Simulation summary

Calculations on rock salt lithium fluoride ((001) in-plane biaxial strain of -0.5%) with RPBE+D3 yield a strain energy of 0.326 meV/atom and an average in-plane stress (tensile positive) of -0.546 GPa.

Calculations on sodium calcium orthosilicate (I-42m) with DFT (r2SCAN) yield a formation energy per atom of -2.67 eV per atom.

With DFT (PBE), we obtain for a two-dimensional structure of SnPtS3Se (uniaxial strain ε_xx = +1.5%, x ∥ shortest lattice vector) (remark: doubtful) a VBM depth below vacuum of 6.26 eV.

Calculations on NaAs (F-43m) with PET-OMat-S (machine-learned potential) (remark: doubtful: the cell is unstable against strain in DFT) yield a bulk modulus B of 10 GPa.

Experiment gives unstrained BN (F-43m) a volume of 5.91 Å³/atom (diffraction). Calculations on BN (P-6m2) (+1% biaxial strain in the (0001) plane) with optB88-vdW yield a mean atomic volume of 9.0 Å³ per atom.

With PET-OMAD-S (machine-learned potential), we obtain for Sn2ZnS3 (P-3m1) (remark: without LO-TO splitting) a highest Γ-point phonon frequency of 257 cm-1.

Experimentally, LiOH (P4/nmm) has a volume of 9.08 Å³/atom (diffraction). Calculations on lithium hydroxide (P4/nmm) with PBE+D3(BJ) yield a mean atomic volume of 8.4 Å³ per atom.

Calculations on SrAl2TiO6 (R32) with DFT (PBEsol) (remark: doubtful: it includes the strain energy of another functional's geometry) yield a formation energy per atom of -2.89 eV per atom.

In the lab, TaNO (P21/c) shows a smallest direct gap of 2.67 eV (powder, optical). Calculations on baddeleyite-type TaNO with HSE06@PBE yield a calculated direct band gap of 3.531 eV.

With PBE+D3(BJ), we obtain for CdSnO2 (P4mm) a mean atomic volume of 16.7 Å³ per atom.

Calculations on TaNbN2 (P-6m2) with DFT (r2SCAN) yield a D(E) averaged from about 0.2 eV below to about 0.2 eV above E_F of 0.046 states/eV per atom.

With RPBE, we obtain for IrNiSi (Amm2) a mean atomic volume of 13.3 Å³ per atom.

Calculations on Li2CdPb (F-43m) with LAK yield a D(E) averaged from about 0.2 eV below to about 0.2 eV above E_F of 0.133 states/eV per atom.

With DFT (r2SCAN), we obtain for Ga2PAs (Pmn21) (in the unit cell of In2PAs) a bulk modulus B of 21 GPa.

With DFT (r2SCAN), we obtain for In3Ga2AlN6 (P3m1) (uniaxial [0001] strain of +0.5%) a calculated band gap of 0.39 eV.

Calculations on Fe3Co2Pd2 (R3m) with DFT (LDA) (remark: doubtful) yield a D(E) averaged from about 0.2 eV below to about 0.2 eV above E_F of 1.463 states/eV per atom and a spin polarization near E_F of -19.15 %.

With DFT (PBE), we obtain for lead indium niobate (Amm2) ((100) in-plane biaxial strain of -1%) a longest O bond length in the first coordination shell of 2.656 Å and a relative change in the (100) interplanar spacing of 0.744 %.

Calculations on Si3GeO8 (Cmmm) with DFT (PBEsol) yield a D_calc of 4.790 g/cm^3, an average nearest-neighbor distance of 1.781 Å, a lattice parameter a of 5.988 Å, a b of 6.035 Å, a cell parameter along the c axis of 5.465 Å and an average distance from the Si site to its 6 nearest neighbors of 1.791 Å.

Calculations on fluorite-type SiO2 (Fm-3m) with DFT (r2SCAN) yield a total-energy difference E − E_C2/c of 1336 meV/atom.

Calculations on V3Mn3Sn2 (Pm) (uniaxial [010] strain of -2%) with DFT (PBEsol) yield a D(E) averaged from about 0.2 eV below to about 0.2 eV above E_F of 0.793 states/eV per atom, a spin polarization near E_F of 4.80 %, a highest spin moment of any atom of 1.609 Bohr magnetons, a strain energy of 3.334 meV/atom and a uniaxial stress (tension positive) of -3.849 GPa.

With PET-MAD-S 1.6 (machine-learned potential), we obtain for Ti5Nb (Pmmm) (remark: doubtful: it relaxed to a cell whose proportions differ from the given one's by over 8%) a mean atomic volume of 17.6 Å³ per atom.

With DFT (PBEsol), we obtain for Li2NaPb (Fm-3m) a lowest q = 0 optical phonon frequency ν_opt (minus sign if imaginary) of 132.8 cm-1.

With DFT (PBEsol), we obtain for HfNbSi2 (Immm) a mean atomic volume of 16.2 Å³ per atom.

Calculations on TiMo3CN3 (P3m1) ((0001) in-plane biaxial strain of -0.8%) with LAK yield a D(E) averaged from about 0.2 eV below to about 0.2 eV above E_F of 0.296 states/eV per atom.

With SCAN, we obtain for Ge4SSeTe2 (Pm) a calculated band gap of 0.29 eV.

When Ba3Al2Si2 (Immm) is measured, the volume is 29.86 Å³/atom (diffraction). With PET-OMAD-S (machine-learned potential), we obtain for Ba3Al2Si2 (Immm) a mean atomic volume of 30.2 Å³ per atom.

With SevenNet-l3i5 (machine-learned potential), we obtain for Fe3CoPtNi (P4mm) ((001) in-plane biaxial strain of +1%) a mean atomic volume of 12.0 Å³ per atom.

With vdW-DF-cx, we obtain for SnMo3Se2Te6 (Imm2) a D(E) averaged from about 0.4 eV below to about 0.4 eV above E_F of 0.332 states/eV per atom.

Calculations on HfZrCl8 (P2) with DFT (LDA) (remark: doubtful) yield a harmonic mean of the directional hole effective masses of 1.919 m_e.

With MACE-MPA-0 (machine-learned potential), we obtain for TiNb2CN2 (I4mm) a mean atomic volume of 10.6 Å³ per atom.

Calculations on IrCo2NiSi8 (R3m) with PET-OMat-S (machine-learned potential) yield a formation energy per atom of -0.43 eV per atom.

With DFT (PBEsol), we obtain for Cr2AgTe4 (Fd-3m) (+0.5% biaxial strain in the (001) plane) a D(E) averaged from about 0.4 eV below to about 0.4 eV above E_F of 0.327 states/eV per atom, a spin polarization near E_F of 37.90 %, a highest spin moment of any atom of 2.900 Bohr magnetons, a strain energy of 0.247 meV/atom and an average in-plane stress (tensile positive) of 0.319 GPa.